Computed values

We ran DFT-r2SCAN on Ca3AuN (space group Pm-3m) and found that its mean atomic volume is 22 A^3/atom. When it is measured, the volume is 22.42 Å³/atom (diffraction).

When Bi1 Cu1 F1 Sr1 (space group P4/nmm) is calculated with DFT-r2SCAN, the mean atomic volume is 22 A^3/atom.